First-principles data

ScZrP2 (space group R-3m); DFT (PBEsol); atomic volume: 18.0 Å^3/atom
Al₅Ni₄Ti (space group No. 123), (001) plane strained biaxially by -1%; DFT-LDA; density of states within about 0.2 eV of the Fermi energy: 0.500 states/eV per atom
NbSi₃C₂Ge₂ (space group No. 115); SevenNet-l3i5 (machine-learned potential); atomic volume: 15.3 Å^3/atom
CuSc₆TeSe (space group No. 189); PET-OMat-S (machine-learned potential); bulk modulus K: 73 GPa
BeZn3S3Se (space group P3m1); DFT-LDA; directionally averaged hole effective mass (harmonic mean): 0.437 m_0
In₂SnSe₂Te₂ (space group No. 119); MACE-MPA-0 (machine-learned potential); formation energy from the elements: -0.28 eV per atom
NiPd₄Mg₅ (space group No. 123); r2SCAN+SOC; theoretical band gap E_g: 0.00 eV
ZrTiPd2Si2 (space group R3m); DFT (PBEsol); directionally averaged hole effective mass (harmonic mean): 0.769 m_0; median optical transition energy: 2.599 eV
SnCdSSe (space group No. 25), pressurized to 8 GPa; r2SCAN+rVV10; relative change in volume ΔV/V_0: -13.19 %
MgGeBi₂ (space group No. 123); optB88-vdW (remark: doubtful); density of states within about 0.2 eV of the Fermi energy: 0.514 states/eV per atom; average Fermi velocity: 9.059 10⁵ m/s
TiBaSe₃ (space group No. 156); r2SCAN meta-GGA; theoretical band gap E_g: 0.66 eV [expt.: TiBaSe3 (P31c): band gap = 0.2 eV (lowest absorption edge in polarised infrared transmission)]
HfBa₂OS₃ (space group No. 71); HSE06 hybrid DFT; theoretical lowest direct bandgap: 2.626 eV